## tetragonal Zn3CdSi4As8 (P-4, no. 81)
r²SCANh, of the electrons alone, at long wavelengths results
n_max − n_min: 0.015
refractive index n: 3.214

## orthorhombic PtNiCo (Ama2, no. 40)
r2SCAN results
bulk modulus K: 226 GPa

## InCl2F (Immm)
r²SCAN+rVV10 results
rigidity modulus: 20 GPa
modulus of elasticity: 49 GPa

## monoclinic ThGd2CaAs4 (P2/c, no. 13), temperature: 300
Boltzmann equation in PET-OMat, on a structure that the potential relaxed and DFT didn't results
mean lattice thermal conductivity κL at 300 K (BTE, machine learning potential): 5.97 W/m·K
κL along the highest-κL direction (BTE, MLIP, 300 K): 6.29 W/m·K
lattice thermal conductivity along the least conductive direction at 300 K (BTE, machine-learned potential): 5.41 W/m·K
ratio of maximum to minimum directional lattice thermal conductivity at 300 K from the Boltzmann transport equation with a machine learning interatomic potential: 1.16
isotropic average of κl at 300 K in the absence of isotopic disorder (MLFF-based Boltzmann transport calculation): 6.02 W/m·K
average phonon linewidth-to-frequency ratio at 300 K from the Boltzmann transport equation with a machine-learned interatomic potential: 0.62 %

## cubic AlCsO2 (Fd-3m, no. 227)
r²SCAN0 results
calculated E_gap: 7.6 eV

## monoclinic WTa2HfCu2O11 (C2/c, no. 15)
r²SCAN+U results
ΔHf: -2.6 eV per atom

## InAs (P42/mnm)
r²SCAN+rVV10 results
mean atomic volume: 30 Å3/atom
expt.: InAs (F-43m): volume = 27.79 Å³/atom (diffraction)

## cubic perovskite BiKO3
r2SCAN results
ΔHf: -1.2 eV per atom